Simulation summary

| compound | space group | system | theory | volume per atom [Å³ per atom] | measured |
|---|---|---|---|---|---|
| NiAs-type CuSn | P6<sub>3</sub>/mmc, No. 194 | under biaxial strain of +2.4% in the (0001) plane | r²SCAN | 19 | unstrained CuSn (P63/mmc): volume = 19.33 Å³/atom (diffraction) |
| GeC | R-3m, No. 166 | under biaxial strain of +2.4% in the (0001) plane | PBE+D3(BJ) | 13 | - |
| Al<sub>2</sub>LaAs<sub>2</sub> | P-3m1, No. 164 | - | PET-OMat-S (machine-learned potential) | 23 | - |
| β-AlCo | - | - | GGA-PBE | 11 | - |
| CaCu5-type Cu<sub>5</sub>Y | P6/mmm, No. 191 | - | PET-OMAD-S (machine-learned potential) | 14 | volume = 14.76 Å³/atom (diffraction) |
| AlYScN<sub>3</sub> | P3m1, No. 156 | - | PW91 | 11 | - |
| SnKP | P6<sub>3</sub>/mmc, No. 194 | - | PET-OMAD-S (machine-learned potential) | 31 | - |
| PbMg<sub>4</sub>Ge | P4/mmm, No. 123 | - | AM05 | 24 | - |
| NbAs | I4<sub>1</sub>md, No. 109 | - | GGA-PBEsol | 17 | volume = 17.39 Å³/atom (diffraction) |
| AgAl | P63/mmc | - | PET-OMAD-S (machine-learned potential) | 16 | AgAl (R-3m): volume = 17.18 Å³/atom (diffraction) |
| CaC<sub>2</sub> | I4/mmm, No. 139 | - | PBE+D3(BJ) | 16 | CaC2 (P-1): volume = 16.32 Å³/atom (diffraction) |
| 2H-SiC | P6<sub>3</sub>mc, No. 186 | - | GGA-PBEsol | 10 | volume = 10.34 Å³/atom (diffraction) |
| Nb<sub>2</sub>ZrC<sub>3</sub> | P-3m1, No. 164 | - | PET-MAD-S 1.6 (machine-learned potential) | 12 | - |
| PbHCl | P4/nmm, No. 129 | - | GGA-PBEsol | 19 | - |
| AlScN<sub>2</sub> | R-3m, No. 166 | under biaxial strain of -0.8% in the (0001) plane | PET-OMAD-S+D3(BJ) (machine-learned potential) | 9 | - |
| TaBiBa<sub>2</sub>O<sub>6</sub> | R-3, No. 148 | - | MACE-MPA-0 (machine-learned potential) | 16 | - |
| defect chalcopyrite Ga<sub>2</sub>HgTe<sub>4</sub> | - | - | DFT-LDA | 30 | - |
| B3 BeSe | - | - | GGA-PBEsol | 17 | - |
| NbTa | Pm-3m, No. 221 | - | GGA-PBEsol | 18 | - |
| AlGa<sub>2</sub>InAs<sub>4</sub> | P-4m2, No. 115 | - | GGA-PBEsol | 24 | - |
| HgMgS<sub>2</sub> | P-4m2, No. 115 | - | PBE+D3 | 24 | - |
| AgW<sub>3</sub> | Pm-3m, No. 221 | - | GGA-PBEsol | 16 | - |
| Al<sub>2</sub>Ru<sub>3</sub>Nb | P-3m1, No. 164 | - | GGA-PBEsol | 14 | - |
| rock-salt SrO | - | - | DFT-LDA | 16 | volume = 14.99 Å³/atom (diffraction) |
| CuCaP | P6<sub>3</sub>/mmc, No. 194 | - | PET-OMat-S (machine-learned potential) | 19 | - |
| B1 LiCl | - | under biaxial strain of -3% in the (110) plane | DFT-LDA | 15 | unstrained LiCl (Fm-3m): volume = 17.00 Å³/atom (diffraction) |
| Zn<sub>2</sub>CdSb<sub>2</sub> | P-3m1, No. 164 | - | GGA-PBEsol | 23 | - |
| hexagonal CdTe | - | - | PET-OMAD-S (machine-learned potential) | 34 | CdTe (F-43m): volume = 34.01 Å³/atom (diffraction) |
| Zn<sub>2</sub>SeTe | P-4m2, No. 115 | - | GGA-PBEsol | 25 | - |
| CaNi2Si2 | I4/mmm | - | GGA-PBEsol | 15 | - |
| TiTaC | P3m1 | - | r²SCAN | 13 | - |
| Cd4SeS3 | Cm | - | PET-OMAD-S (machine-learned potential) | 26 | - |